C2H3O3PPb (R-3): calculated and measured properties

Volume
- lab: 13.22 Å³/atom (296 K, diffraction)
- calculated, r2SCAN+rVV10: 12.78 Å³/atom